Simulation summary

Formula	Symmetry	Case	experiment	Method	Remark	Result
InB3P3As	Cm	-	-	RPA@r²SCAN	-	formation energy 0.0 eV per atom
germanium(IV) sulfide (GeS₂)	I4̄2d	+1.5% uniaxial strain along [001]	unstrained GeS2 (I-42d): volume 22.88 Å³/atom (diffraction)	r2SCAN	-	volume 24 Å³ per atom
Ni₂NbMg	Fm3̄m	-	-	PBEsol	-	volume 14 Å³ per atom
Ir₂B₃	P6₃/mmc	-	-	MS-B86bl	-	volume 10 Å³ per atom
CsRbAgAs	P21/m	-	-	r2SCAN	doubtful	electron effective mass 0.37 electron masses
CuAgPtCo	Pmm2	-	-	EAM (force field)	-	volume 13 Å³ per atom
Ta5Ga3	I4/mcm	-	-	PBEsol	-	volume 16 Å³ per atom
TiPtSe2Te2	P3m1	+1.5% uniaxial strain along [1-100]	-	r²SCAN+D3(BJ)	-	density of states within about 0.2 eV of the Fermi level 0.326 states/eV per atom; energy relative to the unstrained cell 1.569 meV/atom; uniaxial stress, positive in tension 1.315 GPa
BaSrMg5Au5	Pmmm	-	-	PBEsol	-	formation energy -0.5 eV per atom
WVO₄	Pmc2₁	on the lattice of TiVO4	-	r²SCAN+rVV10	-	magnetic moment 0.3 μB per atom
In₂Rb₂As₂O	C2/m	-	-	LAK	-	volume 29 Å³ per atom
TiCd₆O₈	Fm3̄m	at 2 GPa	-	GLLB-SC	doubtful: the differences between the cells may be largely numerical noise or rounding	hole mass (harmonic mean over directions) 0.768 m_e
ZnAs₂Te	R3m	-	-	rev-vdW-DF2	-	lowest optical phonon at the zone centre (negative if imaginary) 48.50 cm⁻¹
ordered KPbAs₀.₅P₀.₅	R3m	-	-	SevenNet-l3i5 (machine-learned potential)	without LO-TO splitting	highest zone-center phonon 240 cm⁻¹
BaMg2Ni3	P4/mmm	-	-	HSE06	-	formation energy 0.1 eV per atom
CuAg₇	P4/mmm	-	-	MACE-MPA-0 (machine-learned potential)	without LO-TO splitting	highest zone-center phonon 171 cm⁻¹